mBEEF predicts that C1 N3 Ti3 W1 (P4/mmm) has a density of states within about 0.2 eV of the Fermi energy of 0.439 states/eV per atom.
WC gives Sb1 Sc3 Se2 Te4 (R3m) a calculated energy gap of 0.2 eV.
r2SCAN gives wulfenite (lead molybdenum oxide) (I41/a) (at p = 6 GPa) a min. optical phonon freq. at Γ (imag. as negative) of 71.81 cm-1, a lattice thermal conductivity at 300 K, averaged over x, y and z of 2.773 W/(m·K), a κ_lat ⊥ c at 300 K of 2.928 W/(m·K), a lattice thermal conductivity in the c direction at 300 K of 2.463 W/(m·K) and an average lattice thermal conductivity of the isotopically pure crystal at 300 K of 2.780 W/(m·K). Measurements on PbMoO4 (I41/a) at ambient pressure find a thermal conductivity of 1.5 W/(m K) (same along a and c) and a thermal conductivity of 1.5 W/(m K) (along c).
HSE06 gives HfPt3B (Pm-3m) a density of states within about 0.2 eV of the Fermi energy of 0.539 states/eV per atom.
r2SCAN predicts that B2 O6 Pb1 Zr1 (R-3) has a static relative permittivity of 23.
r2SCAN+D3(BJ) predicts that Ag1 La1 Pt2 Zn1 (F222) has a density of states within about 0.4 eV of the Fermi energy of 0.396 states/eV per atom and a mixing energy relative to LaPt2Zn2 and LaPt2Ag2 in the I4/mmm structure of 33.01 meV per atom.
rVV10 predicts that Cd1 Hg1 O2 (P63/mmc) has an atomic volume of 17 A^3/atom. Experimentally, Cd1 Hg1 O2 (C2/m) has a volume of 15.04 Å³/atom (diffraction).
LDA gives Bi1 Hf1 Ti2 (P4/mmm) a density of states within about 0.2 eV of the Fermi energy of 1.139 states/eV per atom and a mean Fermi speed of 2.276 10⁵ m/s.
PET-OMat-S (machine-learned potential) gives NaLiZnSiSe4 (Pc) an atomic volume of 26 A^3/atom.
vdW-DF3-opt2 predicts that Cr2 V3 W7 (Immm) has a density of states within about 0.4 eV of the Fermi energy of 0.525 states/eV per atom.
MACE-MPA-0 (machine-learned potential) predicts that Ag1 O4 Se1 (P-1) (lattice fixed to that of AgSO4) has a min. optical phonon freq. at Γ (imag. as negative) of 57.92 cm-1.
PET-OMat-S (machine-learned potential) gives Cd1 Pb2 Sn1 Te4 (R-3m) an atomic volume of 33 A^3/atom.
r2SCAN gives Ag1 Ge2 Pd1 Sr1 (I-4m2) a basal-plane resistivity due to electron-phonon scattering at 300 K of 26.35 micro-ohm cm, a phonon-limited resistivity along the c axis at 300 K of 12.94 micro-ohm cm, a total EPC strength λ of 0.485 and a mean free path of electrons at 300 K of 7.037 nm.
vdW-DF gives RhCu2Al (P4/mmm) a min. optical phonon freq. at Γ (imag. as negative) of 144.7 cm-1.
PBEsol gives ZrAgAl (Amm2) (remark: doubtful: it relaxed to a cell whose proportions differ from the given one's by over 8%) a calculated energy gap of 0.0 eV.
PET-OMat-S (machine-learned potential) gives Al1 B2 Ga1 N4 (Pm) (biaxial ε∥ = -1.5%, (010) plane) an E_strained − E_unstrained of 7.523 meV per atom and an average in-plane stress (tensile positive) of -9.775 GPa.
PBEsol gives B1 C2 In2 (I4/mmm) (remark: without LO-TO splitting) a top zone-centre optical mode of 1475 cm-1.
PBEsol gives rock-salt barium monoselenide (Fm-3m) a G_VRH of 22.80 GPa, an isotropic Young's modulus in the Voigt–Reuss–Hill (VRH) scheme of 57.55 GPa, a stiffness matrix element C11 of 93.52 GPa, a stiffness matrix element C12 of 13.78 GPa and a stiffness matrix element C44 of 15.39 GPa.
HSE06+D3 predicts that Ca1 Cl1 I1 (C2/m) (at p = 0.5 GPa) (remark: without LO-TO splitting) has a top zone-centre optical mode of 243 cm-1.
HISS+SOC gives CsRb5Au2Br4 (C2/m) (remark: doubtful: it includes the strain energy of another functional's geometry) a mixing energy relative to Rb3AuBr2 and Cs3AuBr2 in the Immm structure of 2.100 meV per atom.
r2SCAN gives Ag1 Cd2 Ga1 S4 (I-42m) an atomic volume of 23 A^3/atom. As measured, Ag1 Cd2 Ga1 S4 (Pmn21) has a volume of 23.30 Å³/atom (293 K, diffraction).
HSE06 gives Cu1 Zn3 (P63/mmc) a density of states within about 0.2 eV of the Fermi energy of 0.163 states/eV per atom.
HSE06 predicts that calcium metatantalate (CaTa2O6) (P4/mmm) has a calculated direct gap Eg,dir of 4.215 eV.
HSE06+D3(BJ) gives CdZnI3Br (P1) a calculated direct gap Eg,dir of 3.751 eV.